BrISr (P3m1, no. 156) / PBE0@PBE / theoretical band gap E_g: 5.8 eV [measured: BrISr (Pnma): optical gap = 5.7 eV (78 K)]
ordered SnCd0.5Hg0.5Te2 (Cm, no. 8) / PBEsol / mean bond length between the Sn site and its 4 nearest neighbours: 3.129 angstrom
intermetallic MnFe2Co2Ni7 (P-4m2, no. 115) / vdW-DF-cx / theoretical band gap E_g: 0.0 eV
In2PAs (P-4m2) / GFN1-xTB (tight binding) / volume: 27 Å³/atom